Computed values

Task: estimate the r²SCAN result for MgZrRhGa in F-43m (remark: doubtful: the k-mesh, or the interpolation on it, may be too coarse).
Answer: reflectance at 589 nm 46.17 % and k at 589 nm 2.494

Task: estimate the rev-vdW-DF2 result for ordered Al<sub>0.25</sub>Ga<sub>0.75</sub>Te<sub>0.25</sub>Se<sub>0.25</sub>S<sub>0.5</sub> in Cm (remark: doubtful).
Answer: effective mass of electrons 0.35 mₑ

Q: What does LDA give for a Sr<sub>2</sub>SbBr(101) slab in I4<sub>1</sub>/amd (t<sub>film</sub> = 17.5 Å)?
A: The electron affinity is 2.25 eV.

Q: What does PBEsol give for a neutral Ge vacancy (site 1 of 4) in ScMn6GaGe5 in P-6m2 (39-atom cell)?
A: The average DOS within approximately ±0.4 eV of the Fermi level is 0.797 states/eV per atom, the spin polarisation in the vicinity of the Fermi level is 26.95 % and the largest on-site spin moment is 1.901 Bohr magnetons.

In the lab, BaS2 (C2/c) shows a band gap of 2.72 eV (nanostructure, diffuse reflectance).
Task: estimate the HSE06@PBE result for Se at the S position in BaS<sub>2</sub> in C2/c (1 of 16 replaced).
Answer: calculated largest spacing between adjacent energy levels near the Fermi level 2.508 eV and calculated E<sub>LUMO</sub> − E<sub>HOMO</sub> 2.508 eV

Q: What does r²SCAN give for the (110) surface of Pd4In3Al in P4/mmm (4.4 Å film)?
A: The surface energy is 1.01 J m-2.

Task: estimate the r2SCAN+rVV10 result for a sheet of FePd2O6 in P-31m (1 layer).
Answer: mean nearest-neighbour (NN) spacing 1.960 angstrom, separation of the outermost nuclei along the surface normal 1.931 angstrom and cell parameter a 5.193 angstrom

Task: estimate the PBEsol result for an ordered In<sub>0.2</sub>Ga<sub>0.8</sub>P<sub>0.4</sub>As<sub>0.6</sub>(100) slab in I-4m2 (t<sub>film</sub> = 6.0 Å) (remark: doubtful: the gap is so narrow that the bands may be crossed or inverted).
Answer: calculated lowest direct band-gap energy E<sub>dir</sub> 0.738 eV

Task: estimate the PBEsol+SOC result for neutral Cu on the Lu site in LaLuCu<sub>2</sub>O<sub>2</sub>Se<sub>2</sub> in P4mm (32-atom host supercell) (remark: doubtful: the moment doesn't fit the electron count, so bands are partly filled on this k-mesh).
Answer: total magnetic moment per cell 0.913 Bohr magnetons, largest on-site spin moment 0.502 Bohr magnetons and largest single-atom μ<sub>orb</sub> (magnitude) 0.102 Bohr magnetons

Task: estimate the BEEF-vdW result for Ti3PdPt2In3 in P-6.
Answer: average volume per atom 18.2 Å3/atom

Task: estimate the HSE06 result for CsHO in Pnma.
Answer: cell parameter a 4.513 angstrom, length of lattice vector b 4.402 angstrom, unit-cell edge length c 11.71 angstrom, mass per unit volume 4.282 g/cm³, mean nearest-neighbour (NN) spacing 1.653 angstrom and min. internuclear distance 0.964 angstrom

Q: What does HSE06 give for an AgCuAl<sub>2</sub>S<sub>4</sub>(100) slab in I-42m (t<sub>film</sub> = 13.3 Å)?
A: The calculated lowest direct band-gap energy E<sub>dir</sub> is 1.931 eV.

Task: estimate the HSE06 result for Mo at the Ta position in TaVN in P3m1 (1 of 9 replaced).
Answer: average DOS within approximately ±0.4 eV of the Fermi level 0.398 states/eV per atom

Q: What does HISS give for a SrNiF<sub>6</sub>(11-20) slab in R-3m (t<sub>film</sub> = 7.1 Å)?
A: The calculated energy band gap is 5.09 eV.

Task: estimate the HSE06 result for a RhAgTe<sub>4</sub>(100) slab in P2/m (t<sub>film</sub> = 10.2 Å).
Answer: calculated energy band gap 0.00 eV

Task: estimate the r²SCAN result for vanadium at the Cr position in CoCrO<sub>4</sub> in C2/c (1 of 6 replaced) (remark: doubtful: the cells may be in different spin or electronic states, so their differences needn't come from the stated change).
Answer: cell parameter a 5.467 angstrom, length of lattice vector b 8.112 angstrom, unit-cell edge length c 6.081 angstrom, avg. dopant–NN distance (4 neighbors) 1.722 angstrom and relative change in volume per atom -3.128 %

Task: estimate the PET-OMat-S (machine-learned potential) result for a TaVCrC<sub>2</sub>(11-20) slab in R3m (t<sub>film</sub> = 8.9 Å).
Answer: surface energy 2.94 J m-2

Q: What does rev-vdW-DF2 give for Sn at the Zr position in HfZr<sub>2</sub>Se<sub>6</sub> in P-31m (1 of 6 replaced)?
A: The calculated E<sub>LUMO</sub> − E<sub>HOMO</sub> is 0.000 eV.

Q: What does MS1 give for VIr8Ni2 in C2/m?
A: The average DOS within approximately ±0.4 eV of the Fermi level is 0.954 states/eV per atom.

Q: What does HSE06 give for C at the O position in rhombohedral double perovskite Ba<sub>2</sub>BiTaO<sub>6</sub> (1 of 18 replaced) (remark: doubtful)?
A: The largest on-site spin moment is 1.285 Bohr magnetons.

Q: What does HSE06 give for the (11-20) surface of HfTiNbN3 in P3m1 (9.3 Å film) (remark: doubtful: it includes the strain energy of another functional's geometry)?
A: The surface energy is 2.46 J m-2.

Task: estimate the PBEsol result for CaCu<sub>4</sub>Zn<sub>2</sub> in I4/mmm (remark: without LO-TO splitting).
Answer: highest-frequency Γ mode without LO–TO splitting 268 cm^-1

Q: What does OFR2 give for LaAu<sub>2</sub>In<sub>2</sub> in I4/mmm?
A: The calculated energy band gap is 0.00 eV.

Task: estimate the HSE06 result for an Y<sub>2</sub>RhNiAl(100) slab in Imm2 (t<sub>film</sub> = 4.1 Å) (remark: doubtful: it includes the strain energy of another functional's geometry).
Answer: surface energy 1.33 J m-2